First-principles data

MgZn4SSe4 (R3m) by vdW-DF2 => energy of formation -0.92 eV per atom
tetragonal CdAg2GeS4 (I-42m), uniaxial strain ε = +1% along [100] by PBEsol (remark: without LO-TO splitting) => top optical phonon 363 cm⁻¹
CaMgAu2Zn (F222) by r2SCAN => density of states within about 0.4 eV of the Fermi level 0.401 states/eV per atom
monoclinic PtSnHf2Se8 (P2/m), uniaxial strain ε = -1.2% along [100] by LDA => density of states within about 0.4 eV of the Fermi level 0.271 states/eV per atom
zinc-blende InN, +1.6% biaxial (001) strain at constant perpendicular cell length by vdW-DF2 (remark: without LO-TO splitting) => top optical phonon 388 cm⁻¹ [lab value: InN (F-43m): highest zone-centre phonon = 457 cm⁻¹ (film, Raman scattering)]
cubic InCuAgSc (F-43m) by PBEsol => density of states within about 0.2 eV of the Fermi level 0.383 states/eV per atom, mean Fermi velocity 6.176 10⁵ m/s, shear modulus (Hill average) 36.42 GPa, Young's modulus (Hill average) 97.95 GPa, elastic constant C11 124.3 GPa, elastic constant C12 95.47 GPa
Ga2AsSb (Cm), +3% uniaxial strain along [100], other dimensions held by PBEsol => energy relative to the unstrained cell 8.119 meV/atom, uniaxial stress, positive in tension 3.332 GPa
Ti4InO2S (P-6m2), on the lattice of Ti4InN2S by r2SCAN => mean distance to the nearest neighbour 2.261 Å, mean distance from the O site to its 6 nearest neighbours 2.116 Å
orthorhombic HgMg5O6 (Amm2) by HSE06 => computed smallest direct gap 2.704 eV
Ba2InPO6 (Fm-3m) by r2SCAN (remark: without LO-TO splitting) => top optical phonon 742 cm⁻¹
rhombohedral BN, uniaxial strain ε = +3% along [11-20] by rev-vdW-DF2 => lowest optical phonon at the zone centre (negative if imaginary) 744.6 cm⁻¹
orthorhombic Mg2SiO4 (Cmc2_1), ε_biax = +1.2% in the (001) plane by r2SCAN => computed smallest direct gap 5.600 eV [lab value: unstrained Mg2SiO4 (forsterite, olivine, Pnma): band gap = 8.8 eV (approximate)]
tetragonal PbSrP (P4/nmm), under 4.5 GPa by PET-MAD-S 1.6 (machine-learned potential) => volume 27.6 Å³ per atom
tetragonal AuKC2 (P4/mmm) by SCAN (remark: doubtful: it includes the strain energy of another functional's geometry) => energy of formation 0.10 eV per atom
bcc In by HSE12s => computed band gap 0.00 eV [lab value: In (I4/mmm): band gap = 0 eV (a metal, no gap)]
Na5H3F2 (C2/m) by PET-MAD-S 1.6 (machine-learned potential) => shear modulus (Hill average) 26.14 GPa, Young's modulus (Hill average) 60.62 GPa, Poisson's ratio (Hill average) 0.159, longitudinal speed of sound in a polycrystal 5.656 km/s, transverse speed of sound in a polycrystal 3.600 km/s, elastic Debye temperature 503.2 K
rhombohedral Sn3Ag (R-3m) by OFR2 => density of states within about 0.2 eV of the Fermi level 0.509 states/eV per atom, mean Fermi velocity 10.30 10⁵ m/s
CaV2O5 (Pmmn) by PBEsol+DMFT => largest lasting moment of a d shell in the paramagnet 0.988 μB, largest instantaneous moment of a d shell 1.576 μB
hexagonal MgCN2 (P6_3/mmc), under 4.5 GPa by HSE06+BSE => binding energy of the lowest direct exciton 1.179 eV, refractive index at 589 nm with excitons 1.899
hexagonal FeInO3 by r²SCAN+SOC (remark: not the ground state) => largest spin moment on one atom 4.134 μB, largest orbital moment on one atom, in size 0.017 μB
tetragonal AgSrO2 (P4/mmm), uniaxial strain ε = -0.8% along [001] by BEEF-vdW (remark: without LO-TO splitting) => top optical phonon 510 cm⁻¹
tetragonal ordered W0.5Mo0.5Pt (P4/mmm) by HSE06 => volume 15.0 Å³ per atom
orthorhombic RhMoW6 (Cmmm) by HSE06 => bulk modulus 315 GPa
SnGe2C (R3m), at 2 GPa by r2SCAN => volume 19.0 Å³ per atom
tetragonal Cu2AlIr (P4mm) by r2SCAN => density of states within about 0.2 eV of the Fermi level 0.283 states/eV per atom, mean Fermi velocity 6.509 10⁵ m/s, Drude plasma energy (mean over directions) 5.293 eV, Drude plasma energy (in the basal plane) 5.911 eV, Drude plasma energy (along c) 3.764 eV, resistivity times mean free path, ρλ (mean over directions) 13.10 10⁻¹⁶ Ω m²
hexagonal InCuY (P-62m) by r2SCAN => volume 20.9 Å³ per atom
monoclinic Y6C3Se2S (C2/m), ε_biax = +1.5% in the (001) plane by r2SCAN => volume 20.3 Å³ per atom
monoclinic CuRh2Ir2 (Cm) by r2SCAN => lattice constant a 8.452 Å, lattice constant b 3.785 Å, lattice constant c 5.980 Å, density 16.04 g/cm³, mean distance to the nearest neighbour 2.657 Å, β of the conventional cell 135.0 °
Pt2IBr3 (P1), -2% biaxial strain in the (001) plane by HSE06 => computed smallest direct gap 2.501 eV
tetragonal SnGaCa2 (P4/mmm) by PET-OMat-S (machine-learned potential) => shear modulus (Hill average) 19.32 GPa, Young's modulus (Hill average) 49.14 GPa, elastic constant C11 69.68 GPa, elastic constant C12 7.18 GPa, elastic constant C13 29.57 GPa, elastic constant C33 50.86 GPa
cubic GaV6Sb (Pm-3) by PET-OMat-S (machine-learned potential) => volume 14.5 Å³ per atom
tetragonal Al2GaN3 (I4/mmm), ε_biax = -2.4% in the (001) plane by PBEsol => volume 8.4 Å³ per atom